Calculations on Cd4PbS3Te2 in R3m with r2SCAN yield a calculated band gap of 0.7 eV.

Calculations on NaGeSb in P63mc (biaxially strained by +1% in the (0001) plane) with optB88-vdW yield a calculated band gap of 0.0 eV.

Calculations on Li2PbGeS4 in I-42m (uniaxial ε_[001] = +2.4%, ε⊥ = 0) with r2SCAN yield a calculated band gap of 2.6 eV. When unstrained Li2PbGeS4 (tetragonal, I-42m) is measured, the band gap is 2.41 eV.

With vdW-DF-cx, we obtain for YCoAl2 in Cmcm a calculated band gap of 0.0 eV.

Calculations on ZrRh2Ga in I4/mmm with PBEsol+SOC yield a calculated band gap of 0.0 eV.

Calculations on Ca2AlVO6 in Fm-3m with PBE0-1/3 yield a calculated band gap of 4.0 eV.

Calculations on ScZrZn in P4/nmm with HISS yield a calculated band gap of 0.0 eV.

Calculations on indium orthotantalate in F-43m with HSE06 yield a calculated band gap of 5.8 eV.

Calculations on Ta5Sn in Cmmm with rVV10 yield a calculated band gap of 0.0 eV.

With r²SCAN+D3(BJ)-ATM, we obtain for AlHfTaO6 in P42nm a calculated band gap of 3.4 eV.

With r²SCAN+D3(BJ), we obtain for MgCdTeS in Pm a calculated band gap of 1.6 eV.

With HISS+SOC, we obtain for MgAgCu2 in I4/mmm a calculated band gap of 0.0 eV.

Calculations on magnesium silicon diphosphide in Pna21 with r2SCAN yield a calculated band gap of 2.1 eV. Experiment gives MgSiP2 (chalcopyrite, I-42d) a band gap of 2.34 eV (UV-vis-NIR transmittance).

With HSE06, we obtain for barium zirconium oxide in I4/mcm a calculated band gap of 4.7 eV. Experiment gives BaZrO3 (cubic perovskite, Pm-3m) a band gap of 5.33 eV.

Calculations on Mg3Pb4S7 in R-3m (uniaxial ε_[0001] = +2.25%, ε⊥ = 0) with r2SCAN yield a calculated band gap of 0.2 eV.

Calculations on Hf2PdN in P63/mmc with MS2 yield a calculated band gap of 0.0 eV.

With HSE06, we obtain for ZnY3N in Pm-3m (lattice parameters set to MgY3N values) a calculated band gap of 0.0 eV.

Calculations on Ni2Al in Cmc21 (pressure: 10 GPa) with r2SCAN yield a calculated band gap of 0.0 eV.

Calculations on thallous chloroplatinate in Fm-3m with evGW0@r²SCAN yield a calculated band gap of 4.0 eV.

Calculations on ScSnTe3 in P-31m with QSGW yield a calculated band gap of 1.2 eV.

With HLE17, we obtain for SnPtS2Se2 in Imm2 a calculated band gap of 0.8 eV.

With HSE06, we obtain for LaInS2 in R-3m a calculated band gap of 0.6 eV.

Calculations on Mg2PdAuAl in C2/c with optB86b-vdW yield a calculated band gap of 0.0 eV.

Calculations on CaZr2TeO8 in Cmmm with MS-B86bl yield a calculated band gap of 2.3 eV.

With GW (G0W0 from HSE06), we obtain for CuAgCdGeS2Te2 in C2 a calculated band gap of 0.8 eV.

Calculations on Y2GeS in I-42d with HSE06 yield a calculated band gap of 0.7 eV.

With HSE06, we obtain for YIn2Ga2 in I4/mmm a calculated band gap of 0.0 eV.

Calculations on Cd4Se2STe in Cmmm with r2SCAN yield a calculated band gap of 0.0 eV.

With PBEsol, we obtain for CdZn3O4 in R-3m a calculated band gap of 0.2 eV. When CdZn3O4 (alloy, P63mc) is measured, the band gap is 2.46 eV (film, near-band-edge luminescence).

Calculations on strontium thioaluminate in I422 (biaxially strained by +0.8% in the (110) plane) with GW (G0W0 from r²SCAN) yield a calculated band gap of 5.8 eV.

With GW (G0W0 from r²SCAN), we obtain for Ga4C3 in R-3m (biaxially strained by -0.8% in the (0001) plane) a calculated band gap of 0.9 eV.

Calculations on YInGe2O7 in C2 with HSE06 yield a calculated band gap of 4.8 eV.